Simulation summary

crystal, space group, system, theory, remark, V/N [Å^3/atom], observed
Al2IBr, C2/m, -, rVV10, -, 36, -
Ir2RhAl3, No. 65, biaxially strained by -1% in the (001) plane, DFT (PBEsol), -, 13, -
Lu2Zn2Al4SiGe, No. 38, -, DFT (PBEsol), -, 18, -
Cd3Zn2S3Se2, No. 160, -, PBEsol+U, -, 23, -
Zr6AgIn, No. 200, -, DFT (r2SCAN), -, 22, -
Ga5AlN2As4, No. 156, -, HISS, -, 18, -
Sc5CuS8, No. 216, -, PET-OMAD-S+D3(BJ) (machine-learned potential), -, 20, -
Ba2TiS2Te2, No. 139, -, PET-OMat-S (machine-learned potential), -, 30, -
ZrTi3Si4, Cm, +2% uniaxial strain along [100], MACE-MPA-0 (machine-learned potential), -, 16, -
BaMgIn2, Fm-3m, -, DFT (PBEsol), -, 29, -
BiSAt, P21/m, -, PET-MAD-S 1.6+D3(BJ) (machine-learned potential), doubtful: it relaxed to a cell whose proportions differ from the given one's by over 8%, 35, -
KLiTe, Pnma, -, optPBE-vdW, -, 29, KLiTe (P4/nmm): volume = 30.12 Å³/atom (diffraction)
AcF2I, P-3m1, -0.8% uniaxial strain along [1-100], r2SCAN+D3(BJ), -, 24, -
Y3PdHg2, No. 164, -, DFT-LDA, -, 23, -
Nb4CN3, No. 38, -, AM05, -, 11, -
Y2HfNiCu2Al3, No. 38, -, HSE12s, -, 18, -
GdIr2Ga2, No. 139, -, MS-B86bl, -, 18, -
Cs2AgRhCl6, P-3m1, +1% biaxial strain in the (10-10) plane, PET-OMAD-S (machine-learned potential), -, 29, -
Ti3Se5S, No. 157, -, rVV10, -, 22, -
HfRu3B, No. 221, -, DFT (PBEsol), -, 13, -
TiRuNiAl, No. 99, -, TPSS, -, 13, -
LaRuSi3, No. 107, -, DFT (PBEsol), -, 18, -
MgHg3Te4, I-42m, -, optB88-vdW, -, 36, -
AgAl7, No. 123, -, PET-OMat-S (machine-learned potential), -, 17, -